r2SCAN+rVV10 run on CuLaP₂ (P4/nmm, #129) finished: computed band gap = 0.00 eV
r2SCAN+rVV10 run on In₃HgSb₃Te (R3m, #160) finished: computed band gap = 0.00 eV
HSE06+D3 run on Zn₄NaAsTe₃ (P6₃mc, #186) finished: computed band gap = 2.10 eV
HSE06 run on Co₂Ca₃O₆ (C2/m, #12) finished: computed band gap = 3.79 eV [lab value: Co2Ca3O6 (R-3c): band gap = 1.55 eV (film, 100 nm, optical absorption)]
r2SCAN run on LiIr2Zn (Fm-3m) finished: computed band gap = 0.00 eV
HSE06 run on geikielite (MgTiO3) (R-3) finished: computed band gap = 5.31 eV [lab value: band gap = 3.7 eV (298 K)]
r2SCAN+rVV10 run on Tl₂Te₃Br (Cmcm, #63) finished: computed band gap = 0.00 eV
GW (G0W0 from r2SCAN) run on KGeClF2 (P21/m), start: r²SCAN finished: computed band gap = 6.24 eV
r2SCAN run on ThLiH₄ (P4/mmm, #123) finished: computed band gap = 0.00 eV
HSE06 run on columbite-type V₂MgO₆ (Pbcn, #60) finished: computed band gap = 3.55 eV
HSE06 run on WMg₂Ba₂Sb₂O₁₂ (C2/m, #12) finished: computed band gap = 4.28 eV
r2SCAN run on MoRb₂Cs₂O₅ (C2, #5) finished: computed band gap = 3.49 eV
r2SCAN run on BiNi₂Lu₂ (Cmmm, #65) finished: computed band gap = 0.00 eV
r2SCAN run on MgLiAs (P4/nmm, #129) finished: computed band gap = 1.78 eV
HSE06 run on InRbSi₂S₆ (P3₂, #145) finished: computed band gap = 3.98 eV
HSE06 run on InLiCs₂F₆ (Fm3̄m, #225) finished: computed band gap = 7.71 eV
HSE06+D3 run on Sn₄Cu₃Se₂I₇ (P3m1, #156) finished: computed band gap = 0.74 eV
DD-r2SCANH run on TiBeO₃ (R3c, #161) finished: computed band gap = 4.61 eV
r2SCAN+rVV10 run on AgAu3O6 (P1) finished: computed band gap = 0.82 eV
r2SCAN+U run on Li2CoO3 (Immm) finished: computed band gap = 0.00 eV
HSE06 run on SrLiN (P4₂/mmc, #131) finished: computed band gap = 1.15 eV
optB86b-vdW run on In2TiO5 (C2/m) finished: computed band gap = 1.36 eV
PBE0 run on BeRb₂SiO₄ (F4̄3m, #216) finished: computed band gap = 7.18 eV
HSE06 run on NbS₂Cl₂ (C2/m, #12) finished: computed band gap = 2.43 eV [lab value: band gap = 1.89 eV (single crystal, 298 K, indirect, optical absorption)]
HSE06 run on Mo₃Al₄Zn₄O₁₆ (P6₃mc, #186) finished: computed band gap = 2.96 eV
HSE06 run on BaBiO2Cl (Cmcm) finished: computed band gap = 4.34 eV [lab value: band gap = 3.71 eV (powder, UV-vis diffuse reflectance)]
r2SCAN run on SrSi2B2O8 (P-3) finished: computed band gap = 6.54 eV
HSE06 run on InTlS₂ (P6₃/mmc, #194) finished: computed band gap = 1.22 eV [lab value: InTlS2 (C2/c): band gap = 2.2 eV (indirect)]
HSE06 run on NaAsS₂ (Cc, #9) finished: computed band gap = 2.19 eV [lab value: NaAsS2 (P21/c): band gap = 2.23 eV]
HSE06 run on MgPbGe₂O₆ (C2/c, #15) finished: computed band gap = 4.54 eV
HSE06 run on V₂HgO₆ (C2/m, #12) finished: computed band gap = 3.86 eV
HSE06 run on Sc₂Ba₃O₆ (I4/mmm, #139) finished: computed band gap = 3.42 eV